Calculated properties

Calculations on YLaSr2O8 (#8) with SevenNet-l3i5 (machine-learned potential) yield a V/N of 16.0 Å³/atom.

With PBEsol, we obtain for yttrium orthoscandate (#62) a V/N of 12.1 Å³/atom.

With HSE06, we obtain for Ba2CaMgGe2 (Pmc21) a V/N of 31.0 Å³/atom.

Calculations on TlFeO3 (#148) with r2SCAN (remark: not the ground state) yield a V/N of 14.6 Å³/atom. Experimentally, TlFeO3 (Pnma) has a volume of 11.28 Å³/atom (diffraction).

With r2SCAN+D3(BJ), we obtain for TiHf2S2Se4 (#12) a V/N of 23.2 Å³/atom.

Calculations on Pt2Al3 (#164) with HSE06 yield a V/N of 15.9 Å³/atom.

With r2SCAN+D3(BJ), we obtain for SrPF (Cmcm) a V/N of 18.9 Å³/atom.

Calculations on K2VBr6 (C2/m) with HSE06 yield a V/N of 32.2 Å³/atom.